First-principles data

compound, case, observed, method, calculated smallest direct gap [eV]
red zinc diphosphide, sheared by +3% between the [001] and [100] axes, unstrained ZnP2 (P43212): smallest direct gap 2.46 eV (at an unstated temperature), HSE06, 2.323